DFT results

Calculations on copper(II) nitrate (Cu(NO3)2) in I41/a, #88 with r²SCAN+U+rVV10 yield an atomic volume of 13.2 Å3/atom. When Cu(NO3)2 (Pmn21) is measured, the volume is 12.92 Å³/atom (diffraction).
With DFT (LDA), we obtain for Fe4BP2 in I4/mcm, #140 (compare: mixture) a volume in the local-density approximation of 9.80 Å3/atom, a LDA formation energy of -0.462 eV per atom and a maximum local magnetic moment (LDA) of 0.44 μ_B.
With DFT-HSE06, we obtain for half-Heusler zirconium nickel tin a calculated Eg (direct) of 1.23 eV and a calculated band gap including spin-orbit coupling of 0.58 eV. Experimentally, it has a smallest direct gap of 1.0 eV (half-Heusler, single crystal, optical reflectivity with Kramers-Kronig analysis) and a band gap of 0.66 eV (half-Heusler, single crystal, ARPES).
With DFT-HSE06, we obtain for GaCr3O6 in R3, #146 a calculated Eg (direct) of 4.57 eV, a D_calc of 5.54 g/cm³ and an energy above the convex hull of competing phases of 19 meV/atom.
With r²SCAN+rVV10 with independent particles and HSE06's gap, at long wavelengths, we obtain for RbSbS3 in P21, #4 (gap: HSE06, wavelength: 589, thickness: 500) an independent-particle refractive index in the long-wavelength limit of 2.34 and an independent-particle birefringence Δn in the long-wavelength limit of 0.215.
With DFT-r2SCAN, we obtain for CsMg4B3N6 in P-1, #2 a shear elastic modulus of 20 GPa and a Young's modulus E of 53 GPa.
With r²SCAN+rVV10, we obtain for Ba24YTh6PaS56 in Amm2 a D_calc of 4.59 g/cm³, an energy above the convex hull of competing phases of 4 meV/atom and an E_coh of 5.13 eV per atom.
Calculations on Sc5Th2Zr3C3N7 in Cm, #8 with DFT-r2SCAN yield a formation energy from the elements of -1.63 eV per atom.
Calculations on SrLaMgPN4 in I-4, #82 with DFT-HSE06 yield a calculated band-gap energy of 3.64 eV.
With r²SCAN+U, we obtain for K3Li6BaMn2O8 in C2/c, #15 a shear elastic modulus of 24 GPa and a Young's modulus E of 64 GPa.
Calculations on the Ag2SnCl6 (01-12) surface in R-3, #148 with r²SCAN+rVV10 yield a specific surface energy of 0.26 J m⁻².
With r²SCAN+U, we obtain for cobalt(III) oxide (Co2O3) in R-3c, #167 (element: O, face: (0 1 2)) an energy to create one oxygen vacancy on a crystal facet of 2.02 eV.
With r²SCAN+rVV10, we obtain for BaMg2Pt in Cmcm an atomic volume of 26.4 Å3/atom.
With GW (G₀W₀@r²SCAN), we obtain for CdIr2Se4 in Fd-3m, #227 (start: r²SCAN) a calculated band-gap energy of 1.45 eV.
Calculations on CaY2HfCON2 in P4/nmm, #129 with DFT-r2SCAN yield an E_surf for the lowest-energy termination of the most easily formed face of 0.71 J m⁻² and a work function Φ for the most stable facet and termination of 1.29 eV.
With DFT-r2SCAN, we obtain for KTaB2O6 in Pna21 an average surface energy of the equilibrium crystal shape of 0.74 J m⁻².
Calculations on Cs2CuBi in Cmcm, #63 with DFT-PBEsol yield an atomic volume of 40.3 Å3/atom.
Calculations on CsGe6Nb24Te24 in P-62m, #189 with r²SCAN+rVV10 yield a D_calc of 6.23 g/cm³, an energy above the convex hull of competing phases of 12 meV/atom, an E_coh of 5.11 eV per atom and a total DOS at the Fermi energy of 0.12 per eV per atom.
Calculations on MgPtTeO6 in P6322, #182 with DFT-r2SCAN yield a net spin moment of 0.00 μB per atom.
With r²SCAN+rVV10, we obtain for SrMgTe2 in P3m1 a shear elastic modulus of 9.9 GPa and a Young's modulus E of 27.1 GPa.
With DFT-r2SCAN, we obtain for SrZnGe in P63/mmc a D_calc of 5.08 g/cm³, an energy above the convex hull of competing phases of 15 meV/atom, an E_coh of 3.00 eV per atom and a total DOS at the Fermi energy of 0.23 per eV per atom.
With r²SCAN+rVV10, we obtain for the (01-13) face of ytterbium(II) chloride (YbCl2) in P-3m1, #164 (remark: perhaps lowered by a distortion) a specific surface energy of 0.29 J m⁻².
Calculations on BaAlGeN3 in Pmn21, #31 with DFT-HSE06 yield an atomic volume of 13.6 Å3/atom.
With r²SCAN+rVV10, we obtain for BiO(HCO3) in P21/c, #14 a shear elastic modulus of 26 GPa and a Young's modulus E of 69 GPa.
With DFT-r2SCAN, we obtain for TlY2BiO7 in C2, #5 (remark: with spin-orbit coupling) an energy above the convex hull of competing phases of 41 meV/atom.
With DFT-r2SCAN, we obtain for Re16Al16Si15As in P4mm, #99 a shear elastic modulus of 172 GPa and a Young's modulus E of 409 GPa.
With r²SCAN+rVV10, we obtain for Nb2NiSeS4 in Cmcm a formation energy from the elements of -1.00 eV per atom.
Calculations on a H interstitial defect in ZrAu3 in Pmmn, #59 with DFT-r2SCAN yield an Eb of one added H atom of -0.64 eV, a ΔV on adding one H atom of 3.7 Å3 and a change in the cell's net magnetic moment due to a single hydrogen interstitial of 0.00 μ_B.
Calculations on NaAlSe2 in I4/mcm with DFT-HSE06 yield a calculated band-gap energy of 3.22 eV.
With DFT-r2SCAN, we obtain for the Hf3BN (0001) surface in R-3m, #166 a specific surface energy of 2.20 J m⁻².
Calculations on the ScHfB3 (001) surface in Cmcm, #63 with DFT-r2SCAN yield a specific surface energy of 3.07 J m⁻².
With DFT-HSE06, we obtain for sodium tetrafluorobromate (NaBrF4) in I-4, #82 a calculated Eg (direct) of 5.15 eV and a calculated band gap including spin-orbit coupling of 5.08 eV.